## TaNSe (P2_1/c)
LDA results
calculated density: 10.75 g cm⁻³
mean nearest-neighbour distance: 2.218 Å
unit-cell edge length a: 5.318 Å
lattice parameter b: 5.725 Å
unit-cell parameter c: 5.609 Å
∠(a, c) of the conventional cell: 97.46 °

## Ge3Hf3N8 (P-6)
PBEsol results
calculated density: 7.079 g cm⁻³
mean nearest-neighbour distance: 1.902 Å
unit-cell edge length a: 8.500 Å
unit-cell parameter c: 3.245 Å
avg. NN distance at the Hf site (4 neighbors): 2.018 Å

## Sc2ZrO5 (Cmc2_1)
PBEsol results
calculated density: 4.066 g cm⁻³
mean nearest-neighbour distance: 2.032 Å
unit-cell edge length a: 3.940 Å
lattice parameter b: 10.39 Å
unit-cell parameter c: 10.42 Å
avg. NN distance at the Zr site (6 neighbors): 2.098 Å

## beta-GaS (P63/mmc), started as P63/mmc
r2SCAN+D3(BJ) results
calculated density: 3.931 g cm⁻³
mean nearest-neighbour distance: 2.325 Å
unit-cell edge length a: 3.575 Å
unit-cell parameter c: 15.54 Å
shortest interatomic distance involving Ga: 2.325 Å
expt.: density 3.86 g/cm³ (hexagonal (lamellar)), a = 3.585, c = 15.5 Å (hP8)

## MgSc2Si2O8 (P-3c1)
PBE results
calculated density: 2.861 g cm⁻³
mean nearest-neighbour distance: 1.726 Å
unit-cell edge length a: 5.233 Å
unit-cell parameter c: 14.61 Å
avg. NN distance at the Mg site (6 neighbors): 2.174 Å

## CoPtNiSi6 (P3m1)
r2SCAN results
calculated density: 6.468 g cm⁻³
mean nearest-neighbour distance: 2.308 Å
unit-cell edge length a: 3.838 Å
unit-cell parameter c: 9.685 Å
avg. NN distance at the Pt site (8 neighbors): 2.469 Å

## Sc3B5N8 (P3m1)
PBE+D3(BJ) results
calculated density: 2.988 g cm⁻³
mean nearest-neighbour distance: 1.716 Å
unit-cell edge length a: 2.665 Å
unit-cell parameter c: 27.20 Å
mean first-shell distance at the Sc site: 2.051 Å

## ZrAl8 (I4/mmm)
PBE results
calculated density: 3.304 g cm⁻³
mean nearest-neighbour distance: 2.850 Å
unit-cell edge length a: 8.762 Å
unit-cell parameter c: 4.021 Å
avg. NN distance at the Al site (12 neighbors): 2.892 Å

## MgZnAl4Te8 (F-43m)
PBEsol results
calculated density: 5.198 g cm⁻³
mean nearest-neighbour distance: 2.724 Å
unit-cell edge length a: 11.59 Å
avg. NN distance at the Te site (4 neighbors): 2.768 Å

## AgBiS2 (I41/amd)
PBEsol results
calculated density: 7.377 g cm⁻³
mean nearest-neighbour distance: 2.767 Å
unit-cell edge length a: 5.542 Å
unit-cell parameter c: 11.17 Å
shortest interatomic distance involving Bi: 2.771 Å
expt.: AgBiS2 (matildite, P-3m1): density 6.9 g/cm³ (specific gravity of mineral)

## CsCl-type LiPd
PBE results
calculated density: 7.029 g cm⁻³
mean nearest-neighbour distance: 2.591 Å
unit-cell edge length a: 2.992 Å
avg. NN distance at the Pd site (8 neighbors): 2.591 Å
expt.: a = 2.977 Å (diffraction)

## zinc-blende SiGe
PBEsol results
calculated density: 3.934 g cm⁻³
mean nearest-neighbour distance: 2.399 Å

## MgHg7S6Se2 (P3m1)
r2SCAN results
calculated density: 6.958 g cm⁻³
mean nearest-neighbour distance: 2.560 Å
unit-cell edge length a: 4.219 Å
unit-cell parameter c: 27.54 Å
avg. NN distance at the Hg site (4 neighbors): 2.598 Å

## LuBi2O4Br (P4/mmm)
PBE results
calculated density: 8.751 g cm⁻³
mean nearest-neighbour distance: 2.417 Å
unit-cell edge length a: 3.872 Å
unit-cell parameter c: 9.324 Å
avg. NN distance at the Lu site (8 neighbors): 2.352 Å
expt.: a = 3.841, c = 9.12 Å (diffraction)

## TaVN2 (P-6m2), P-6m2 ordered phase, 100% dissimilar pairs
r2SCAN results
calculated density: 9.486 g cm⁻³
mean nearest-neighbour distance: 2.039 Å

## Li4GeCO6 (C2)
r2SCAN results
calculated density: 2.954 g cm⁻³
mean nearest-neighbour distance: 1.638 Å
unit-cell edge length a: 9.374 Å
lattice parameter b: 5.314 Å
unit-cell parameter c: 5.656 Å
∠(a, c) of the conventional cell: 123.7 °